First-principles data

When BaCu2GeS4 (No. 152) is calculated with HSE06 hybrid DFT, the magnetic moment is 0.00 μB per atom.

When KInTe2 (No. 140) is calculated with a fit to the RPA's screening (on r2SCAN's bands), the inverse range of the screening is 1.14 Å⁻¹.

We ran r2SCAN meta-GGA on the (100) surface plane of Lu2MoO6 (No. 15) (on: anion) and found that its adsorption energy of H on an anion is 0.08 eV.

When TaGa2 (No. 65) is calculated with r2SCAN meta-GGA, the bulk modulus is 148 GPa.

We ran a fit to the RPA's screening (on r2SCAN's bands) on La2CuS4 (No. 14) and found that its inverse range of the screening is 1.31 Å⁻¹.

We ran r2SCAN+rVV10 on the (100) surface of Heusler Ru2TaGa (Fm-3m) and found that its surface energy is 3.51 J/m².

When TiSnO4 (P-421m) is calculated with r2SCAN meta-GGA, the density is 5.67 g/cm³, the energy above competing phases is 43 meV/atom and the cohesive energy is 5.77 eV/atom.

When LuGaO3 (No. 185) is calculated with HSE06 hybrid DFT, the calculated least direct gap is 4.69 eV.

We ran r2SCAN meta-GGA on Sr3Ti3O8 (No. 123) (remark: the magnetic order is undecided) and found that its largest atomic moment is 0.29 μB, its magnetisation is 0.00 T, its size of the spin polarisation at Fermi level is 0.00 % and its lead of parallel spins over the best other order is -4 meV per magnetic atom.

When Ba2BiGa11O20 (Cm) is calculated with r2SCAN meta-GGA, the formation energy is -2.19 eV per atom.

When Ag3Hg2In3Te8 (No. 81) is calculated with r2SCAN+rVV10, the density is 6.40 g/cm³, the energy above competing phases is 2 meV/atom and the cohesive energy is 2.70 eV/atom.

We ran r2SCAN meta-GGA on CaRh2B2 (I4/mmm) and found that its volume is 14.6 Å³ per atom. Measurements on CaRh2B2 (Fddd) find a volume of 14.29 Å³/atom (diffraction).

When SrMoO3 (No. 74) is calculated with r2SCAN meta-GGA, the elongation of the equilibrium shape is 1.01, the flatness of the equilibrium shape is 1.01, the share of the equilibrium shape on its main form of face is 29 %, the mean surface energy of the equilibrium shape is 1.401 J/m², the formation energy of a 5 nm particle is -2.499 eV per atom and the sphericity of the equilibrium shape is 0.96.

We ran r2SCAN meta-GGA on PbCuAsO4 (P-1) and found that its magnetic moment is 0.00 μB per atom.

We ran r2SCAN meta-GGA on anti-B-sesquioxide-type Mg3N2 and found that its magnetic moment is 0.00 μB per atom.

When LiScTe2 (P-3m1) is calculated with derived from HSE06, and from the study of doping limits (r2SCAN+rVV10, against HSE06's band edges), the span between the two doping limits is 1.86 eV.

When Sc5AsTe5 (C2/m) is calculated with r2SCAN+rVV10, the magnetic moment is 0.00 μB per atom.

We ran r2SCAN+rVV10 on Lu3SbSe2 (No. 164) and found that its magnetic moment is 0.00 μB per atom.

When Ti9O2N4 (No. 165) is calculated with r2SCAN meta-GGA, the calculated band gap is 0.00 eV.

When Ba2GeAs2 (P21/c) is calculated with r2SCAN+rVV10, the volume is 31.2 Å³ per atom.

We ran r2SCAN meta-GGA on TaVO4 (I41md) and found that its volume is 11.0 Å³ per atom.

When ordered Hf2.5Zr1.5N (No. 72) is calculated with r2SCAN meta-GGA, the density is 10.68 g/cm³, the energy above competing phases is 117 meV/atom, the cohesive energy is 6.57 eV/atom and the states at Fermi level is 0.83 per eV per atom.

We ran r2SCAN meta-GGA on Sc2Fe2C3 (No. 12) and found that its density is 4.92 g/cm³, its energy above competing phases is 85 meV/atom, its cohesive energy is 6.04 eV/atom and its states at Fermi level is 0.24 per eV per atom.

When the Ni_Si defect in 24R-SiC (No. 160) is calculated with the study of a defect (r2SCAN, along one configuration coordinate), the width of the defect's emission band at half its height, at 300 K is 0.39 eV and the defect's Huang-Rhys factor is 3.0.